Calculated properties

Calculations on YAuGe (P63mc) with r2SCAN meta-GGA yield an atomic volume of 20.9 Å3/atom. In experiments on it, the volume is 20.52 Å³/atom (diffraction).
With r²SCAN+rVV10, we obtain for Na2CdSe2 (No. 115) a theoretical density of 4.35 g/cc, an energy relative to competing phases of 37 meV/atom and an E_coh per atom of 2.84 eV per atom.
With GGA-PBE, we obtain for PtSnSe (No. 29) a magnetization M of 0.00 μB per atom.
Calculations on rhombohedral BiFeO3 (No. 161) with r²SCAN+U fit to orders, Monte Carlo yield a Néel point from a spin-model fit to magnetic orders of 544 K. Measurements on BiFeO3 (R3c) find a Néel temperature of 648 K.
Calculations on Eu2OsH6 (No. 225) with r2SCAN meta-GGA yield a magnetization M of 1.56 μB per atom.
Calculations on Ca2SiB7 (No. 62) with r2SCAN meta-GGA yield an atomic volume of 11.6 Å3/atom.
With r2SCAN meta-GGA, we obtain for ZrFe2Co3 (No. 191) an E_f of -0.14 eV per atom.
With r²SCAN+rVV10, we obtain for Na4SnS4 (No. 114) a theoretical density of 2.69 g/cc, an energy relative to competing phases of -26 meV/atom and an E_coh per atom of 3.41 eV per atom. Experiment gives it a density of 2.637 g/cm³ (tetragonal, calculated from X-ray cell).